Computed values

PBE gives rhombohedral BaTiO3 (uniaxial [0001] strain of +0.8%) a V/N of 14 Å^3/atom. As measured, unstrained BaTiO3 (R3m) has a volume of 12.83 Å³/atom (diffraction). PBE predicts that ordered Sc1.5Al1.5YN4 [Cm, No. 8] has a V/N of 12 Å^3/atom. RPBE gives B2 TiZn a V/N of 16 Å^3/atom. CHGNet 0.3.0 (machine-learned potential) predicts that lacunar spinel V4GaS8 [F-43m, No. 216] (uniaxial [001] strain of -1.2%) has a V/N of 18 Å^3/atom. In the lab, unstrained V4GaS8 (F-43m) shows a volume of 17.34 Å³/atom (diffraction). PBEsol gives Sr2TiRuO6 [P4/mmm] (+1.2% biaxial strain in the (100) plane) (remark: doubtful) a V/N of 12 Å^3/atom. RPBE gives Ti6BiSb [P-6m2, No. 187] a V/N of 19 Å^3/atom. SevenNet-l3i5 (machine-learned potential) predicts that Pb2TiTaO6 [P4/mmm, No. 123] has a V/N of 13 Å^3/atom. WC gives ordered Rb0.5K0.5CaF3 [Fm-3m, No. 225] (uniaxial [001] strain of +1%) a V/N of 17 Å^3/atom. PBE+D3(BJ) gives AlOCl [Pmmn] a V/N of 15 Å^3/atom. Experiment gives AlOCl (Pmmn) a volume of 16.71 Å³/atom (diffraction). PBEsol gives ordered In0.5Ga0.5P0.5As0.5 [R3m, No. 160] (+3.6% biaxial strain parallel to (0001)) a V/N of 25 Å^3/atom. SevenNet-0 (machine-learned potential) gives MnFe2CoNi8 [C2/m] a V/N of 11 Å^3/atom. PBE predicts that Ta10Ge3Si3 [Fmm2] has a V/N of 16 Å^3/atom. PBEsol predicts that YF3 [Fm-3m, No. 225] has a V/N of 10 Å^3/atom. Measurements on YF3 (Pnma) find a volume of 11.96 Å³/atom (diffraction). PET-OMat-S+D3(BJ) (machine-learned potential) gives RbCaBr2I [Pmma, No. 51] (uniaxial [001] strain of -1.2%) a V/N of 39 Å^3/atom. PBEsol predicts that Mg6AgSb [Amm2] has a V/N of 21 Å^3/atom. GFN1-xTB (tight binding) gives Ti3NbN4 [I4/mmm, No. 139] (+0.5% biaxial strain parallel to (110)) a V/N of 9 Å^3/atom. vdW-DF-cx predicts that Lu4PtAuAg2 [R-3m, No. 166] has a V/N of 21 Å^3/atom. SevenNet-l3i5 (machine-learned potential) gives Ti2CN [R-3m, No. 166] a V/N of 10 Å^3/atom. rVV10 gives Ge2C3 [R-3m, No. 166] a V/N of 12 Å^3/atom. PBEsol predicts that Cd3ZnSe4 [P3m1] (-2.25% biaxial strain in the (0001) plane) has a V/N of 26 Å^3/atom. PBEsol predicts that Li2PbWO6 [P4/m, No. 83] has a V/N of 12 Å^3/atom. rigid-ion Morse (force field) predicts that Sc2GeSiO7 [Cm] (+3% biaxial strain in the (001) plane) has a V/N of 13 Å^3/atom. PET-OMat-S+D3(BJ) (machine-learned potential) gives Rb3Sb [Fm-3m, No. 225] (external pressure of 2 GPa) a V/N of 37 Å^3/atom. MACE-MPA-0 (machine-learned potential) predicts that Ag2AuSn [Pm] has a V/N of 20 Å^3/atom.